Calculations on Sr2TiNbO6 (I4/m) with DFT-PBE yield a density of states N(E) averaged over approximately E_F ± 0.4 eV of 0.211 states/eV per atom. With DFT-PBE, we obtain for a scandium dopant on a hafnium site (Sc_Hf) in Ge2 Hf1 Si2 Ti1 (No. 22) (25% Sc doping) a density of states N(E) averaged over approximately E_F ± 0.4 eV of 0.390 states/eV per atom. With PET-OMat-S (machine-learned potential), we obtain for wurtzite magnesium selenide a V/N of 27.0 Å³/atom. With DFT-PBEsol, we obtain for Na3YCl6 (sodium yttrium chloride) (No. 148) a formation enthalpy of -2.05 eV atom⁻¹. With DFT-PBE, we obtain for the (11-20) facet of ferroelectric lithium niobate (No. 161) (slab thickness = 10.4 Å) a CBM depth below vacuum of 3.51 eV. Experiment gives LiNbO3 (R3c) an electron affinity of 1.5 eV. With DFT-PBE, we obtain for ZnSiN2 (zinc silicon nitride) (No. 160) (remark: doubtful) a total (electronic + ionic) dielectric constant of 11.3. With r2SCAN+rVV10, we obtain for the (100) facet of KAlF4 (potassium tetrafluoroaluminate) (No. 119) (slab thickness = 18.3 Å) a theoretical E_g^dir of 7.304 eV. With DFT-r2SCAN, we obtain for Co2 Fe2 Mn1 Ni7 (No. 10) a V/N of 11.0 Å³/atom. Calculations on PbSiGe18 (Pm) with DFT-PBE (remark: doubtful: it includes the strain energy of another functional's geometry) yield an energy of mixing ΔE_mix (reference states: SiGe9 and PbGe9, both in space group R3m) of 0.783 meV/atom. With PET-MAD-S 1.6 (machine-learned potential), we obtain for a tantalum dopant on a niobium site (Ta_Nb) in NbSi2 (niobium disilicide) (No. 151) (site fraction 1/9) a substitution energy of 0.21 eV. With DFT-PBEsol, we obtain for the (11-20) surface of Ga3P2As (P3m1) (3.9 Å film) a surface energy σ of 0.64 J/m2. Calculations on NiAs-type SnCu with DFT-PBE yield a V/N of 19.3 Å³/atom. When it is measured, the volume is 19.33 Å³/atom (diffraction). Calculations on a neutral Ba interstitial in BaTiSi3O9 (P-6c2) (28-atom cell) with DFT-PBE yield a maximum displacement of a host atom from its unrelaxed position of 0.127 Å. With DFT-PBEsol, we obtain for Mo1 Nb3 Ta2 (No. 164) a V/N of 17.1 Å³/atom. With DFT-PBEsol, we obtain for the (110) facet of ordered Ge0.5Si0.5O2 (No. 109) (slab thickness = 8.6 Å) a surface energy σ of 1.10 J/m2. Calculations on the (001) facet of Pd2 Pt1 (No. 139) (slab thickness = 11.9 Å) with DFT-PBE yield a mean nearest-neighbour (NN) spacing of 2.776 Å, a slab thickness between the outermost nuclei of 9.776 Å and a shortest interatomic contact of 2.771 Å. With PBE+D3(BJ), we obtain for a sheet of monoclinic InSe (C2/m) (1 layer) a CBM depth below vacuum of 3.70 eV. When InSe (layered, R3m) is measured, the electron affinity is 4.45 eV (few layers). Calculations on neutral antisite bismuth on the selenium sublattice (Bi_Se) (site 3 of 3) in nevskite (bismuth monoselenide) (No. 164) (36-site supercell) with DFT (LDA) (remark: doubtful) yield a net spin magnetization integrated over the cell of 0.016 μ_B and a maximum atom-resolved spin moment of 0.001 μ_B. With MACE-MPA-0 (machine-learned potential), we obtain for the (110) facet of rutile zinc fluoride (No. 136) (slab thickness = 10.0 Å) a surface energy σ of 0.41 J/m2. Calculations on the (11-20) facet of Hg1 Mg1 Te3 Zn1 (No. 156) (slab thickness = 9.0 Å) with DFT-PBEsol yield a CBM depth below vacuum of 3.87 eV. With revPBE, we obtain for the (100) surface of HfNi2Si2 (I4/mmm) (7.5 Å film) a density of states N(E) averaged over approximately E_F ± 0.2 eV of 0.861 states/eV per atom. Calculations on the (110) facet of H6 Na2 Pt1 (No. 225) (slab thickness = 7.7 Å) with TPSS (remark: doubtful: it includes the strain energy of another functional's geometry) yield a surface energy σ of 0.24 J/m2. With DFT-PBE, we obtain for neutral antisite tin on the selenium sublattice (Sn_Se) (next to 1 Ge and 2 Sn) in a sheet of Ge1 Se6 Sn2 (27-site supercell) (remark: doubtful) an ionization energy of 4.91 eV. Calculations on Hg substituting for Zn (next to 4 S) in Zn5S4Se (I-4) (1 in 15) with DFT-PBE yield a substitution energy of 1.44 eV. Calculations on a neutral cadmium monovacancy (V_Cd) (site 3 of 3) in Cd3 S4 Se4 Zn5 (No. 1) (32-atom supercell, referenced to the pure elements) with MACE-MPA-0 (machine-learned potential) yield an energy of formation of 2.41 eV. Calculations on LiNiO2 (lithium nickel oxide) (No. 141) with DFT-PBE yield a density of states N(E) averaged over approximately E_F ± 0.2 eV of 0.313 states/eV per atom. Calculations on Co1 Mn1 Ni2 (No. 47) with DFT-PBEsol (remark: not the ground state) yield an a of 2.438 Å, a cell parameter along the b axis of 3.498 Å, a lattice parameter c of 4.886 Å, a crystallographic density D_x of 9.218 g/cm3, a mean nearest-neighbour (NN) spacing of 2.421 Å and a shortest interatomic contact of 2.405 Å. Calculations on CsKY2Cd2N4 (I-42m) with MACE-MPA-0 (machine-learned potential) yield a formation enthalpy of -0.32 eV atom⁻¹. With DFT-PBE, we obtain for a cerium dopant on a lutetium site (Ce_Lu) in Cl6 Cs2 Li1 Lu1 (No. 225) (site fraction 1/4) an a of 10.61 Å, a mean distance between the dopant and its 6 nearest neighbours of 2.750 Å and a relative change in volume per atom of 1.856 %. Calculations on Hf2V2CN3 (C2/m) with PET-MAD-S 1.6 (machine-learned potential) yield a formation enthalpy of -1.36 eV atom⁻¹. With DFT-PBEsol, we obtain for the (110) surface of HgMgS2 (P4/mmm) (5.3 Å film) a density of states N(E) averaged over approximately E_F ± 0.2 eV of 0.189 states/eV per atom. Calculations on the (0001) facet of β-germanium nitride (No. 176) (slab thickness = 6.2 Å) with DFT-PBE yield a CBM depth below vacuum of 5.19 eV.